When BiFeO3 (Pm, #6) is calculated with r²SCAN (remark: not the ground state; without LO-TO splitting), the highest phonon wavenumber at q = 0 (without LO–TO splitting) is 651 cm-1. As measured, BiFeO3 (rhombohedral R3c) has a highest zone-centre phonon of 525 cm⁻¹ (bulk sample, E mode, Raman spectroscopy).

When SrHgIn2Ge (I4mm, #107) ((110) biaxial strain, ε = -0.8%) is calculated with PET-MAD-S 1.6 (machine-learned potential) (remark: without LO-TO splitting), the highest phonon wavenumber at q = 0 (without LO–TO splitting) is 183 cm-1.

We ran BLYP on MgTiIrZn (F-43m, #216) (remark: without LO-TO splitting) and found that its highest phonon wavenumber at q = 0 (without LO–TO splitting) is 292 cm-1.

We ran GGA-PBEsol on Rh2AlSi2 (P-3m1, #164) (remark: without LO-TO splitting) and found that its highest phonon wavenumber at q = 0 (without LO–TO splitting) is 381 cm-1.

When MgCd2ZnSe4 (R3m, #160) is calculated with GGA-PBEsol (remark: without LO-TO splitting), the highest phonon wavenumber at q = 0 (without LO–TO splitting) is 301 cm-1.

We ran PET-MAD-S 1.6 (machine-learned potential) on MgCu2SiSeTe3 (Cm, #8) ((001) biaxial strain, ε = +1.5%) (remark: without LO-TO splitting) and found that its highest phonon wavenumber at q = 0 (without LO–TO splitting) is 361 cm-1.

When CdZrIrNi (F-43m) is calculated with optB86b-vdW (remark: without LO-TO splitting), the highest phonon wavenumber at q = 0 (without LO–TO splitting) is 190 cm-1.

When ScCu4In (F-43m, #216) (+2.4% uniaxial deformation along [001], cell otherwise fixed) is calculated with PET-OMat-S (machine-learned potential) (remark: without LO-TO splitting), the highest phonon wavenumber at q = 0 (without LO–TO splitting) is 281 cm-1.

When Cu3Au-type Ni3In is calculated with GGA-PBEsol (remark: without LO-TO splitting), the highest phonon wavenumber at q = 0 (without LO–TO splitting) is 257 cm-1.

We ran GGA-PBEsol on rhombohedral LaGaO3 (R-3c) (remark: without LO-TO splitting) and found that its highest phonon wavenumber at q = 0 (without LO–TO splitting) is 696 cm-1.

When VRh (Cmmm, #65) is calculated with GGA-PBEsol (remark: without LO-TO splitting), the highest phonon wavenumber at q = 0 (without LO–TO splitting) is 310 cm-1.

When ordered PtSe1.2Te0.8 (P3m1, #156) (0.5 GPa) is calculated with rVV10 (remark: without LO-TO splitting), the highest phonon wavenumber at q = 0 (without LO–TO splitting) is 189 cm-1.

We ran r²SCAN on ordered Cs0.25K0.75Cl (Cmmm, #65) (ε_biax = +4.5% in the (010) plane, all other strains zero) (remark: without LO-TO splitting) and found that its highest phonon wavenumber at q = 0 (without LO–TO splitting) is 156 cm-1.

When Hg5S4Se (R3m) is calculated with Stillinger-Weber (force field) (remark: without LO-TO splitting), the highest phonon wavenumber at q = 0 (without LO–TO splitting) is 346 cm-1.

We ran r²SCAN on Zn2Cu (P4/nmm, #129) ((001) biaxial strain, ε = -3.6%) (remark: without LO-TO splitting) and found that its highest phonon wavenumber at q = 0 (without LO–TO splitting) is 226 cm-1.

When chalcopyrite AgFeSe2 (I-42d, #122) is calculated with HSE (remark: without LO-TO splitting), the highest phonon wavenumber at q = 0 (without LO–TO splitting) is 255 cm-1.

When AlInPBi (Pmm2, #25) is calculated with DFT-LDA (remark: without LO-TO splitting), the highest phonon wavenumber at q = 0 (without LO–TO splitting) is 365 cm-1.

When D022 TaPd3 (I4/mmm) (+3.6% uniaxial strain along [100]) is calculated with EAM (force field) (remark: without LO-TO splitting), the highest phonon wavenumber at q = 0 (without LO–TO splitting) is 193 cm-1.

We ran PET-OMat-S (machine-learned potential) on WCoPt (Imm2, #44) (uniaxially strained by +1% along [010]) (remark: without LO-TO splitting) and found that its highest phonon wavenumber at q = 0 (without LO–TO splitting) is 209 cm-1.

When Ga7N2P2As3 (R3m, #160) ((0001) biaxial strain, ε = +0.75%) is calculated with r²SCAN (remark: without LO-TO splitting), the highest phonon wavenumber at q = 0 (without LO–TO splitting) is 595 cm-1.

When ZrTa2W (P4/mmm, #123) is calculated with GGA-PBEsol (remark: without LO-TO splitting), the highest phonon wavenumber at q = 0 (without LO–TO splitting) is 191 cm-1.

When Ruddlesden-Popper Sr2TiO4 (I4/mmm) is calculated with GGA-PBEsol (remark: without LO-TO splitting), the highest phonon wavenumber at q = 0 (without LO–TO splitting) is 557 cm-1. In the lab, it shows a highest zone-centre phonon of 578 cm⁻¹ (powder, Raman).

We ran PET-OMAD-S (machine-learned potential) on δ′-Ti2N (ε_biax = -3% in the (100) plane, all other strains zero) (remark: without LO-TO splitting) and found that its highest phonon wavenumber at q = 0 (without LO–TO splitting) is 744 cm-1.

We ran r²SCAN on MgZn4Se2Te3 (R3m) (on the lattice of MgCd4Se2Te3) (remark: without LO-TO splitting) and found that its highest phonon wavenumber at q = 0 (without LO–TO splitting) is 236 cm-1.

When 10H-SiC (P3m1, #156) (16 GPa) is calculated with r²SCAN (remark: without LO-TO splitting), the highest phonon wavenumber at q = 0 (without LO–TO splitting) is 1031 cm-1. Experiment gives SiC (3C (zinc blende), F-43m) at ambient pressure a highest zone-centre phonon of 797.5 cm⁻¹ (292 K, FTIR reflectance).

When NbWMo4 (Cmmm, #65) is calculated with GGA-PBEsol (remark: without LO-TO splitting), the highest phonon wavenumber at q = 0 (without LO–TO splitting) is 271 cm-1.

When Ba2Al4Si3Ge (P-4m2, #115) is calculated with HSE (remark: without LO-TO splitting), the highest phonon wavenumber at q = 0 (without LO–TO splitting) is 343 cm-1.

When NiSe2 (P-3m1, #164) ((0001) biaxial strain, ε = +1.2%) is calculated with rVV10 (remark: without LO-TO splitting), the highest phonon wavenumber at q = 0 (without LO–TO splitting) is 240 cm-1.

We ran GGA-PBEsol on ZnHfO3 (R3c, #161) (in the ZnTiO3 lattice) (remark: without LO-TO splitting) and found that its highest phonon wavenumber at q = 0 (without LO–TO splitting) is 832 cm-1.

We ran r2SCAN+D3(BJ) on Bi2OS2 (P4/nmm, #129) ((110) biaxial strain, ε = +1.5%) (remark: without LO-TO splitting) and found that its highest phonon wavenumber at q = 0 (without LO–TO splitting) is 477 cm-1.

When In2Al2PAs3 (P-4m2) is calculated with r²SCAN (remark: without LO-TO splitting), the highest phonon wavenumber at q = 0 (without LO–TO splitting) is 375 cm-1.

When CaZrF6 (Cmme, #67) is calculated with r²SCAN (remark: without LO-TO splitting), the highest phonon wavenumber at q = 0 (without LO–TO splitting) is 594 cm-1. In the lab, CaZrF6 (Fm-3m) shows a highest zone-centre phonon of 637 cm⁻¹ (powder, 295 K, micro-Raman).